Cd2SnGeAs4 (Ama2) was studied in vdW-DF-cx, where its calculated band gap Eg equals 0.00 eV. Experimentally, MnTe (P63/mmc) has a band gap of 1.3 eV (roughly, an indirect gap, at liquid-helium temperature, on a bulk sample). Within HSEsol, MnTe (P63/mmc) (remark: not the ground state) is found to have a calculated band gap Eg of 0.00 eV. Within DFT-PBEsol, Hf7ZrC2N2 (Pmm2) is found to have a V/N of 15.6 Å³/atom. Within DFT-r2SCAN, Rb2LaLuTe4 (P2/m) is found to have a ⟨d⟩ from the Lu site to its 6 NNs of 3.095 Å. Within DFT-r2SCAN, Co4ZnGa3 (R-3m) is found to have a ΔHf of -0.14 eV atom⁻¹. K2CdSnBr6 (R3) was studied in DFT-PBEsol, where its effective mass of electrons equals 0.39 m0. Mg4CuPdGe2 (P-6m2) was studied in SG4, where its density of states within about 0.2 eV of the Fermi energy equals 0.355 states/eV per atom. Within DFT-PBEsol, LiVTe2 (P63/mmc) is found to have a mh* (harmonic average over directions) of 1.552 m0, a G_Hill of 35.30 GPa, an aggregate Young's modulus Y (VRH) of 87.06 GPa, an elastic stiffness constant C11 of 112.1 GPa and an elastic stiffness constant C12 of 31.00 GPa. Within DFT-HSE06, Zn4SeTe2S (Cm) (uniaxially strained by +1.6% along [001]) is found to have a calculated band gap Eg of 1.76 eV. Within DFT-r2SCAN, BaAgAlF6 (P312) (at 3 GPa) (remark: doubtful) is found to have a mh* (harmonic average over directions) of 8.045 m0. Cr2PdTe6 (P-31m) (uniaxially strained by -0.5% along [11-20]) was studied in DFT-HSE06, where its calculated band gap Eg equals 0.00 eV. In2Al3As4P (I-4m2) was studied in DFT-HSE06, where its D_calc equals 4.369 g/cm^3, its average nearest-neighbor distance equals 2.480 Å, its unit cell dimension a equals 4.097 Å, its length of lattice vector c equals 29.04 Å and its ⟨d⟩ from the P site to its 4 NNs equals 2.422 Å.